Simulation summary

With HSE06@PBE, we obtain for Ba₄SeO₃ in Pm3̄m a calculated energy gap of 2.97 eV.
Calculations on zinc silicon nitride in R3m (+3% (112̄0) biaxial strain) with GGA-PBEsol yield a bulk modulus B_0 of 142 GPa.
With GGA-PBEsol, we obtain for NbVCB in P3m1 (remark: without LO-TO splitting) a highest optical phonon frequency at Γ of 675 cm-1.
Calculations on intermetallic ZrPdSn in F4̄3m with GW (G0W0 from PBE) yield a calculated energy gap of 0.73 eV.
With GGA-PBEsol, we obtain for Al₂InN₂As in I4̄m2 a C33 of 168.7 GPa, a C44 of 73.43 GPa, a Poisson's ratio (Voigt–Reuss–Hill average) of 0.323, a Vickers hardness H_V from an empirical formula of 7.303 GPa, a longitudinal wave velocity of the polycrystalline aggregate of 6.202 km s⁻¹ and an aggregate shear-wave velocity V_S of 3.169 km s⁻¹.
With GGA-PBEsol, we obtain for intermetallic PtAg in R3̄m (at the lattice parameters of PtCu) (remark: without LO-TO splitting) a highest optical phonon frequency at Γ of 309 cm-1.
With PET-OMat-S (machine-learned potential), we obtain for iridium (-1.5% (001) biaxial strain) a mean atomic volume of 14.3 A^3/atom. When unstrained Ir (Fm-3m) is measured, the volume is 14.15 Å³/atom (diffraction).
With GGA-PBEsol, we obtain for intermetallic TiNbRu₂ in P4/mmm a C13 of 203.4 GPa, a C33 of 333.8 GPa, a C44 of 91.51 GPa, a Poisson's ratio (Voigt–Reuss–Hill average) of 0.342, a longitudinal wave velocity of the polycrystalline aggregate of 6.125 km s⁻¹ and an aggregate shear-wave velocity V_S of 3.002 km s⁻¹.
Calculations on intermetallic TiCu in P3m1 with DFT-LDA (remark: doubtful: it relaxed to a cell whose proportions differ from the given one's by over 8%) yield an enthalpy of formation of 0.08 eV per atom. Measurements on TiCu (P4/nmm) find a formation enthalpy of -22.25 kJ/mol (calorimetry).
With r2SCAN+D3(BJ), we obtain for RbNaBr₂ (rubidium sodium bromide) in P4/mmm (remark: doubtful: it includes the strain energy of another functional's geometry) a formation energy referenced to the Fm3̄m phases of NaBr and RbBr of 97.69 meV atom⁻¹.
Calculations on cubic aluminum nitride in F4̄3m with HSE yield a calculated energy gap of 4.57 eV. In experiments on it, the band gap is 5.34 eV (zincblende).
Calculations on WSiC₂ in P3m1 with GGA-PBEsol (remark: without LO-TO splitting) yield a highest optical phonon frequency at Γ of 790 cm-1.